Simulation summary

ordered Sn₀.₈Ge₀.₂S₀.₆Te₀.₄ (No. 160) by PBEsol → unit-cell edge length a 4.159 Å, cell parameter along the c axis 51.18 Å, density 5.841 g/cm3, mean nearest-neighbor separation 2.859 Å, minimum atomic pair distance r_min 2.797 Å
CuInW₂O₈ (No. 15) by r2SCAN → unit-cell edge length a 9.591 Å, cell length b 11.67 Å, cell parameter along the c axis 4.992 Å, density 8.019 g/cm3, mean nearest-neighbor separation 1.898 Å, β (conventional cell) 91.50 °; vs expt.: a = 9.658, b = 11.65, c = 4.986 Å (X-ray diffraction, on the paper's own axes)
hafnium dioxide (HfO₂) (No. 61) by r2SCAN → unit-cell edge length a 5.138 Å, cell length b 5.269 Å, cell parameter along the c axis 10.10 Å, density 10.23 g/cm3, mean nearest-neighbor separation 2.084 Å, minimum atomic pair distance r_min 2.043 Å; vs expt.: a = 5.06, b = 10.017, c = 5.228 Å (diffraction, on the paper's own axes); HfO2 (phase not stated): density 10.108 g/cm³ (X-ray diffraction)
SrCd₂As₂ (No. 164) by r2SCAN → unit-cell edge length a 4.483 Å, cell parameter along the c axis 7.456 Å; vs expt.: a = 4.46, c = 7.42 Å
NbMoS4 (Cm) by r²SCAN+D3(BJ) → unit-cell edge length a 12.16 Å, cell length b 3.260 Å, cell parameter along the c axis 5.659 Å, density 4.751 g/cm3, mean nearest-neighbor separation 2.419 Å, β (conventional cell) 99.05 °
ordered MgGe₀.₅Si₀.₅O₃ (No. 146), substitutional indium impurity at the germanium site, site fraction 1/4 by PBE → unit-cell edge length a 4.962 Å, cell parameter along the c axis 13.77 Å, mean dopant-site bond length (CN = 6) 2.135 Å, relative change in volume per atom 2.494 %
Li₃InGa (No. 160) by PBE → unit-cell edge length a 4.585 Å, cell parameter along the c axis 14.27 Å, density 3.938 g/cm3, mean nearest-neighbor separation 2.764 Å, minimum atomic pair distance r_min 2.736 Å
C15 ZrV2 (Fd-3m) by PBE → unit-cell edge length a 7.353 Å, density 6.453 g/cm3, mean nearest-neighbor separation 2.749 Å, average distance between V and its 6 nearest neighbours 2.600 Å; vs expt.: a = 7.439 Å (C15), density 6.4 g/cm³
TiCo₂Hg (No. 225) by PBE → unit-cell edge length a 6.060 Å, density 10.93 g/cm3, mean nearest-neighbor separation 2.624 Å, minimum atomic pair distance r_min 2.624 Å
β-trisilicon tetranitride, substitutional sulfur impurity at the nitrogen site (site 1 of 2), site fraction 1/16 by PBE → unit-cell edge length a 7.843 Å, cell parameter along the c axis 2.961 Å, mean dopant-site bond length (CN = 3) 2.158 Å, relative change in volume per atom 4.687 %
β-anhydrous magnesium chloride (No. 164) by r²SCAN+D3(BJ) → unit-cell edge length a 3.607 Å, cell parameter along the c axis 5.796 Å, density 2.421 g/cm3, mean nearest-neighbor separation 2.490 Å, average distance between Cl and its 3 nearest neighbours 2.490 Å; vs expt.: a = 3.641, c = 5.927 Å (diffraction); MgCl2 (R-3m): density 2.3 g/cm³ (298 K)
β-chromic phosphate (No. 63), substitutional tin impurity at the phosphorus site, dopant: Sn, 25% by r2SCAN (remark: not the ground state) → unit-cell edge length a 5.292 Å, cell length b 7.974 Å, cell parameter along the c axis 6.111 Å, mean dopant-site bond length (CN = 4) 1.915 Å, relative change in volume per atom 4.394 %
MoSSe (No. 8), substitutional bismuth impurity at the molybdenum site (next to 2 S and 4 Se), site fraction 1/8 by PBE+D3(BJ) → unit-cell edge length a 25.32 Å, cell length b 3.308 Å, cell parameter along the c axis 5.703 Å, mean dopant-site bond length (CN = 6) 2.720 Å, relative change in volume per atom 4.765 %
orthorhombic platinum monosilicide, substitutional tin impurity at the silicon site, dopant: Sn, 6.25% by r2SCAN → unit-cell edge length a 5.671 Å, cell length b 3.629 Å, cell parameter along the c axis 5.979 Å, mean dopant-site bond length (CN = 8) 2.751 Å, relative change in volume per atom 2.038 %
RbAu₃O₂ (No. 164) by PBE → unit-cell edge length a 6.126 Å, cell parameter along the c axis 4.959 Å
MoN (P63/mmc) by PBEsol → unit-cell edge length a 2.832 Å, cell parameter along the c axis 11.30 Å
AgAl₃ (No. 166) by PBEsol → unit-cell edge length a 2.873 Å, cell parameter along the c axis 27.30 Å, density 4.820 g/cm3, mean nearest-neighbor separation 2.807 Å, minimum atomic pair distance r_min 2.799 Å
BiTaSe₄ (No. 187), substitutional lead impurity at the bismuth site, -1.5% (0001) epitaxial strain, dopant fraction 1/4 by PBE+D3(BJ) → unit-cell edge length a 3.503 Å, cell parameter along the c axis 13.37 Å, mean dopant-site bond length (CN = 6) 2.913 Å, relative change in volume per atom 0.600 %
NbMoSe2S2 (P3m1) by PBE+D3(BJ) → unit-cell edge length a 3.286 Å, cell parameter along the c axis 12.30 Å
Sc₄YN₅ (No. 12), substitutional carbon impurity at the nitrogen site (next to 4 Sc and 2 Y), dopant: C, 4% by r2SCAN → unit-cell edge length a 10.77 Å, cell length b 3.244 Å, cell parameter along the c axis 7.973 Å, mean dopant-site bond length (CN = 6) 2.328 Å, relative change in volume per atom 0.486 %
Pt₃Al₇ (No. 229), substitutional germanium impurity at the aluminum site (4-fold site), dopant: Ge, 3.57% by LDA → unit-cell edge length a 8.685 Å, mean dopant-site bond length (CN = 4) 2.575 Å, relative change in volume per atom 0.110 %
palladium (Pd) by PBE → unit-cell edge length a 3.940 Å, density 11.56 g/cm3, mean nearest-neighbor separation 2.786 Å, average distance between Pd and its 12 nearest neighbours 2.786 Å; vs expt.: a = 3.89 Å (fcc, 298 K), density 12 g/cm³ (cubic, 293 K)
ordered Si₀.₅Ge₀.₅ (No. 156), substitutional phosphorus impurity at the silicon site (next to 3 Ge and 1 Si), site fraction 1/12 by PBE → unit-cell edge length a 3.977 Å, cell parameter along the c axis 9.621 Å, mean dopant-site bond length (CN = 4) 2.418 Å, relative change in volume per atom -0.142 %
WMoO6 (P4mm), V substituting for W, 1 in 4 by PBEsol → unit-cell edge length a 5.267 Å, cell parameter along the c axis 3.996 Å, mean dopant-site bond length (CN = 5) 1.819 Å, relative change in volume per atom -0.581 %
ordered Cd₀.₅Zn₀.₅S₀.₅Se₀.₅ (No. 25), +0.75% biaxial strain in the (100) plane, {100} in the parent tetragonal cell by PBEsol → unit-cell edge length a 3.968 Å, cell length b 4.085 Å, cell parameter along the c axis 5.830 Å
In₂GaP₃ (No. 44) by PBEsol → unit-cell edge length a 4.042 Å, cell length b 12.15 Å, cell parameter along the c axis 5.743 Å
BaMg₂P₂ (No. 164), substitutional silver impurity at the magnesium site, site fraction 1/12 by r2SCAN → unit-cell edge length a 4.353 Å, cell parameter along the c axis 7.606 Å, mean dopant-site bond length (CN = 4) 2.670 Å, relative change in volume per atom -0.336 %
HfTiO4 (C2/m), Bi substituting for Ti, 25% Bi by r2SCAN → unit-cell edge length a 12.95 Å, cell length b 3.892 Å, cell parameter along the c axis 6.910 Å, mean dopant-site bond length (CN = 6) 2.214 Å, relative change in volume per atom 5.300 %
WMoCuAl₅ (No. 123), substitutional hafnium impurity at the tungsten site, site fraction 1/4 by PBE → unit-cell edge length a 3.786 Å, cell parameter along the c axis 8.378 Å, mean dopant-site bond length (CN = 12) 2.774 Å, relative change in volume per atom 1.741 %
aluminum orthoniobate (AlNbO₄) (No. 60), substitutional chlorine impurity at the oxygen site (next to 1 Al and 2 Nb), site fraction 1/32 by r2SCAN → unit-cell edge length a 4.538 Å, cell length b 11.29 Å, cell parameter along the c axis 4.812 Å, mean dopant-site bond length (CN = 3) 2.366 Å, relative change in volume per atom 2.387 %
KMo₃S₃ (No. 176) by PBEsol → unit-cell edge length a 8.741 Å, cell parameter along the c axis 4.400 Å; vs expt.: a = 8.76, c = 4.42 Å
InAl₂P₂As (No. 156), substitutional tellurium impurity at the arsenic site, site fraction 1/9 by PBEsol → unit-cell edge length a 4.028 Å, cell parameter along the c axis 9.843 Å, mean dopant-site bond length (CN = 4) 2.736 Å, relative change in volume per atom 1.003 %